Formula  Symmetry  Case  Method  Calculated E_gap [eV]  lab value
BiAs₇O₁₂  P1  -  HSE06+D3(BJ)  3.6  -
Cd₅Mg₃S₇Te  Cm  -  r²SCAN  1.9  -
Ti-Au-Ag compound TiAu₂Ag₆  C2/m  -  r²SCAN  0.0  -
YTaN₂O  P4mm  -  r²SCAN  1.6  YTaN2O (alloy, Pnma): band gap 2.1 eV (diffuse reflectance)
Mg₄SnSiO₈  P3m1  -1% uniaxial strain along [1-100]  GGA-PBEsol  3.0  -
ordered Zr₀.₇₅Ti₀.₂₅S₂  Cmmm  -  HSE  1.0  -
Sc2TaCo  Imm2  +2% biaxial strain in the (010) plane  r2SCAN-L  0.0  -
TlTeS  P2₁/c  -  DFT-LDA  0.0  -